crystal, space group, case, functional, volume [Å³/atom], experimental value
WPd6Ga intermetallic, P4/mmm, under biaxial strain of +1% in the (100) plane, DFT (r2SCAN), 15, -
Sr2ZrPt3Sb4, P-4m2, -, HISS, 24, -
Nb8Ni3Pd, C2/m, -, DFT-PBEsol, 15, -
Fe2PdNi5 intermetallic, Pbam, under biaxial strain of +1% in the (001) plane, DFT-PBEsol, 11, -
full-Heusler GaCo2Zr, Fm-3m, under biaxial strain of +1% in the (001) plane, DFT (LDA), 13, -
Ca3Ag2Sn intermetallic, P4/mmm, -, rMS-RPBEl, 27, -
Hf2Zr2CN3, P3m1, at 1.5 GPa, DFT-PBEsol, 12, -
Nb2Ir2GaBi, I-42d, -, HSE12s, 19, -
TaZrSe2Te2, P-3m1, external pressure of 2 GPa, HSE06+D3(BJ), 23, -
L12 InNi3, -, FM ordering, DFT-PBEsol, 12, -
V3Mo2Cr4, P-3m1, -, DFT-PBEsol, 13, -
Na3AlF6, I4/mmm, -, MS-PBEl, 15, Na3AlF6 (P21/c): volume 11.74 Å³/atom (diffraction)
lead ruthenium oxide PbRuO3, P21/m, external pressure of 6 GPa, rVV10, 13, -
ZrSnTe10, Amm2, at 8 GPa, r2SCAN+rVV10, 28, -
potassium tetrafluoroaluminate, P4/mbm, -, PET-OMat-S+D3(BJ) (machine-learned potential), 13, volume 13.05 Å³/atom (diffraction)
titanium vanadium oxide TiVO4, I-4m2, -, DFT (r2SCAN), 11, -